hexagonal NbSi2: theory against experiment

### Density
| source | value | notes |
|---|---|---|
| lab | 5.7 g/cm³ | X-ray |
| lab | 5.659 g/cm³ | X-ray |
| DFT-LDA | 5.803 g/cm³ | calculated |
| DFT (PBE) | 5.601 g/cm³ | calculated |
| r²SCAN+rVV10 | 5.69 g/cm³ | calculated |
| r2SCAN meta-GGA | 5.67 g/cm³ | calculated |
| DFT (PBEsol) | 5.74 g/cm³ | calculated |
| OFR2 | 5.69 g/cm³ | calculated |

### C11
| source | value | notes |
|---|---|---|
| lab | 380.2 GPa | single crystal, resonant ultrasound spectroscopy |
| r2SCAN meta-GGA | 367 GPa | calculated |
| PET-MAD-S 1.6 (machine-learned potential) | 340.7 GPa | calculated |
| DFT (PBE) | 348 GPa | calculated |
| MACE-MPA-0 (machine-learned potential) | 387.2 GPa | calculated |
| DFT (PBEsol) | 372.1 GPa | calculated |

### C33
| source | value | notes |
|---|---|---|
| lab | 468 GPa | single crystal, resonant ultrasound spectroscopy |
| MACE-MPA-0 (machine-learned potential) | 475.3 GPa | calculated |
| DFT (PBE) | 441.1 GPa | calculated |
| PET-MAD-S 1.6 (machine-learned potential) | 395.3 GPa | calculated |
| r2SCAN meta-GGA | 467 GPa | calculated |
| DFT (PBEsol) | 470.2 GPa | calculated |

### Thermal expansion at 300 K
| source | value | notes |
|---|---|---|
| lab | 11.7 10⁻⁶/K | hexagonal |
| PBEsol, fully quasi-harmonic | 7.3 10⁻⁶/K | calculated |
| a learned potential, quasi-harmonic to first order, on a structure that the potential relaxed and DFT didn't | 7.1 10⁻⁶/K | calculated |
| PBEsol, quasi-harmonic to first order | 7.1 10⁻⁶/K | calculated |
| r2SCAN meta-GGA | 7.4 10⁻⁶/K | calculated |
| r²SCAN, quasi-harmonic to first order | 7.2 10⁻⁶/K | calculated |

### Lattice constant a
| source | value | notes |
|---|---|---|
| lab | 4.797 Å | hexagonal |
| lab | 4.785 Å | CrSi2 type (C40), X-ray diffraction |
| HSE06 hybrid DFT | 4.778 Å | calculated |
| DFT (PBEsol) | 4.77 Å | calculated |
| PBE+D3 | 4.75 Å | calculated |
| r²SCAN+rVV10 | 4.787 Å | calculated |
| LAK | 4.823 Å | calculated |
| OFR2 | 4.787 Å | calculated |
| vdW-DF2 | 4.932 Å | calculated |
| RPBE | 4.835 Å | calculated |
| AM05 | 4.755 Å | calculated |
| DFT-LDA | 4.745 Å | calculated |
| r²SCANh | 4.779 Å | calculated |
| DFT (PBE) | 4.812 Å | calculated |
| r2SCAN meta-GGA | 4.794 Å | calculated |
| PBE0 | 4.774 Å | calculated |

### Superconducting temperature
| source | value | notes |
|---|---|---|
| lab | 0.13 K | - |
| isotropic Eliashberg theory in r²SCAN | 0.2 K | calculated |
| anisotropic Eliashberg theory in r²SCAN | 0.2 K | calculated |
| anisotropic Eliashberg theory in PBEsol | 0.2 K | calculated |
| r²SCAN, by McMillan's formula | 0.25 K | calculated |
| r²SCAN, by Allen and Dynes formula | 0.25 K | calculated |
| r2SCAN meta-GGA | 0.22 K | calculated |
| isotropic Eliashberg theory in PBEsol | 0.2 K | calculated |

### Formation energy
| source | value | notes |
|---|---|---|
| lab | -161.1 kJ/mol, or -0.5566 eV/atom | formation enthalpy, powder, 298 K, direct synthesis calorimetry |
| lab | -32.1 kcal/mol, or -0.464 eV/atom | formation enthalpy, 298 K |
| PET-MAD-S 1.6 (machine-learned potential) | -0.534 eV/atom | calculated |
| MS2 | -0.445 eV/atom | calculated |
| BEEF-vdW | -0.536 eV/atom | calculated |
| SCAN | -0.516 eV/atom | calculated |
| DFT-LDA | -0.641 eV/atom | calculated |
| optB86b-vdW | -0.546 eV/atom | calculated |
| rev-vdW-DF2 | -0.541 eV/atom | calculated |
| RPA@r²SCAN | -0.506 eV/atom | calculated |
| PBE0 | -0.64 eV/atom | calculated |
| BEEF-vdW, with its ensemble's spread | -0.536 eV/atom | calculated |
| r2SCAN meta-GGA | -0.535 eV/atom | calculated |
| revTPSS | -0.714 eV/atom | calculated |
| LAK | -0.458 eV/atom | calculated |
| PET-OMATPES (a learned potential that was trained on r²SCAN), at its own relaxed structure and not DFT's | -0.517 eV/atom | calculated |

### Bulk modulus
| source | value | notes |
|---|---|---|
| lab | 191.5 GPa | single crystal, resonant ultrasound spectroscopy |
| PET-OMat-S (machine-learned potential) | 171.1 GPa | calculated |
| r²SCAN+rVV10 | 187 GPa | calculated |
| r2SCAN meta-GGA | 184 GPa | calculated |
| DFT-LDA | 193 GPa | calculated |
| PET-MAD-S 1.6 (machine-learned potential) | 162.2 GPa | calculated |
| DFT (PBEsol) | 188 GPa | calculated |
| MACE-MPA-0 (machine-learned potential) | 228.5 GPa | calculated |
| DFT (PBE) | 175.2 GPa | calculated |

### C13
| source | value | notes |
|---|---|---|
| lab | 88.3 GPa | single crystal, resonant ultrasound spectroscopy |
| DFT (PBEsol) | 82.54 GPa | calculated |
| r2SCAN meta-GGA | 81.5 GPa | calculated |
| PET-MAD-S 1.6 (machine-learned potential) | 75 GPa | calculated |
| DFT (PBE) | 77.91 GPa | calculated |
| MACE-MPA-0 (machine-learned potential) | 155.2 GPa | calculated |

### C12
| source | value | notes |
|---|---|---|
| lab | 75.9 GPa | single crystal, resonant ultrasound spectroscopy |
| DFT (PBEsol) | 78.91 GPa | calculated |
| DFT (PBE) | 69.39 GPa | calculated |
| MACE-MPA-0 (machine-learned potential) | 104.8 GPa | calculated |
| PET-MAD-S 1.6 (machine-learned potential) | 45.63 GPa | calculated |
| r2SCAN meta-GGA | 68.6 GPa | calculated |